{"formula": "Mg2MnWN4 (magnesium manganese tungsten nitride)", "sg": "Pmma, #51", "xc": "r²SCAN", "net magnetic moment [μB per atom]": 0.0}
{"formula": "FeSiP3O11", "sg": "R-3c", "measured": "volume = 12.10 Å³/atom (diffraction)", "xc": "r2SCAN+U", "volume [Å³ per atom]": 12}